Computed values

At the r²SCAN level, Ni-site Au (Au_{Ni}) in L12 Ni3In (1 in 24) shows a unit-cell parameter a of 3.721 Å, a mean dopant–neighbour distance over the 12 closest atoms of 2.700 Å and a relative change in volume per atom of 1.857 %.
According to r²SCAN, InAlPAs in P-4m2 has a unit-cell parameter a of 4.088 Å and a c lattice constant of 11.58 Å.
According to PBEsol, Fe-site Co (Co_{Fe}) in CsFeF4 in Pbcm (25% Co) (remark: not the ground state) has a unit-cell parameter a of 6.406 Å, a lattice parameter b of 7.802 Å, a c lattice constant of 7.873 Å, a mean dopant–neighbour distance over the 6 closest atoms of 1.948 Å and a relative change in volume per atom of -0.840 %.
According to r²SCAN, CeFe2P2 in I4/mmm has a unit-cell parameter a of 3.785 Å and a c lattice constant of 10.25 Å.
According to r²SCAN, PdCu2Sn4 in R-3m has a unit-cell parameter a of 4.280 Å, a c lattice constant of 27.05 Å, a mass per unit volume of 8.224 g/cm3, an average nearest-neighbor distance of 2.676 Å and a minimum nearest-neighbour distance of 2.628 Å.
At the HSE06 level, wolframite-type gallium tantalate shows a unit-cell parameter a of 4.596 Å, a lattice parameter b of 5.572 Å, a c lattice constant of 4.963 Å, a mass per unit volume of 8.221 g/cm3, an average nearest-neighbor distance of 1.927 Å and an angle between the a and c axes of the conventional cell of 90.40 deg. When it is measured, a = 4.593, b = 5.569, c = 4.965 Å (298 K, synchrotron powder XRD, on the paper's own axes).
According to r²SCAN, ScZr3Sb2P2 in Cm has a unit-cell parameter a of 6.658 Å, a lattice parameter b of 3.844 Å, a c lattice constant of 13.39 Å, a mass per unit volume of 6.048 g/cm3, an average nearest-neighbor distance of 2.703 Å and an average distance from Sc to its 3 nearest neighbors of 2.626 Å.
According to r²SCAN, Te-site Sb (Sb_{Te}) (next to 1 Hg and 3 Zn) in HgZn3SeTe3 in P3m1 (1 in 12) has a unit-cell parameter a of 4.287 Å, a c lattice constant of 14.34 Å, a mean dopant–neighbour distance over the 4 closest atoms of 2.592 Å and a relative change in volume per atom of -0.650 %.
According to r²SCAN, Bi substituting for Ge (5-fold site) in ZrNi2Ge3 in I4/mmm (1 in 12) has a unit-cell parameter a of 3.966 Å, a c lattice constant of 24.14 Å, a mean dopant–neighbour distance over the 5 closest atoms of 2.516 Å and a relative change in volume per atom of 3.475 %.
At the r²SCAN level, O-site Cl (Cl_{O}) (site 2 of 3) in magnesium oxide (MgO) in Ibam (1 in 24) shows a unit-cell parameter a of 6.220 Å, a lattice parameter b of 21.49 Å, a c lattice constant of 4.223 Å, a mean dopant–neighbour distance over the 5 closest atoms of 2.357 Å and a relative change in volume per atom of 4.113 %.
At the r²SCAN level, W-site Ta (Ta_{W}) in WZnAl2 in I-4m2 (1 in 9) shows a unit-cell parameter a of 3.709 Å, a c lattice constant of 8.486 Å, a mean dopant–neighbour distance over the 12 closest atoms of 2.764 Å and a relative change in volume per atom of 0.697 %.
According to PBEsol, Mn4SnSb3 in P-6m2 has a unit-cell parameter a of 3.995 Å and a c lattice constant of 10.83 Å.